DFT results

SrCu3SbO5 (P1, #1) by DFT (r2SCAN) -> magnetic moment 0.00 μB/atom
NiVTe2 (Pmna, #53) by DFT-LDA -> formation energy -0.36 eV/atom
Mn2WO6 (P321, #150) by r²SCAN+U -> bulk modulus 153 GPa
YIn2N3 (Pnma) by DFT (r2SCAN) -> calculated least direct gap 0.94 eV
LuCoIn2 (Cmcm, #63) by DFT (r2SCAN) -> formation energy -0.27 eV/atom
YThCoC2 (I4mm, #107) by DFT (r2SCAN) -> bulk modulus 124 GPa
InVO4 (Pnc2, #30) by DFT (r2SCAN) -> bulk modulus 145 GPa [measured: InVO4 (Cmcm): bulk modulus 69 GPa (powder, synchrotron X-ray diffraction in a diamond-anvil cell)]
ZnMo2O5 (P3m1) by r²SCAN+U -> magnetic moment 0.00 μB/atom
V2Au3P3 (C2/m) by r²SCAN+rVV10 -> energy above competing phases 63 meV/atom
Cd2NiO2(OH)2 (R-3m, #166) by DFT (r2SCAN) -> magnetic moment 0.00 μB/atom
ScCrTaO7 (P2_1, #4) by r²SCAN+rVV10 -> magnetic moment 0.00 μB/atom
TaCoSi2 (Pnnm, #58) by DFT (r2SCAN) -> volume 12.9 Å³/atom
Mg3Ta2N4 (P2/m, #10) by DFT (r2SCAN) -> density 7.85 g/cm³, energy above competing phases 45 meV/atom, cohesive energy 5.63 eV/atom, states at Fermi level 0.11 per eV per atom
CsSrH3 (Pm-3m, #221) by SCAN -> density 3.29 g/cm³
NaRh2NbO6 (P1) by DFT (r2SCAN) -> magnetic moment 0.00 μB/atom
SrGa2O3Cl2 (P-3) by r²SCANh -> formation energy -2.27 eV/atom